Simulation summary

formula & symmetry & theory & average volume per atom [Å3/atom] & lab value \\
\hline
orthorhombic Nb$_{5}$B$_{6}$ & Cmmm & r²SCAN+rVV10 & 10.8 & - \\
hP12-WB$_{2}$ & P6$_{3}$/mmc & r2SCAN meta-GGA & 9.1 & volume 8.91 Å³/atom (diffraction) \\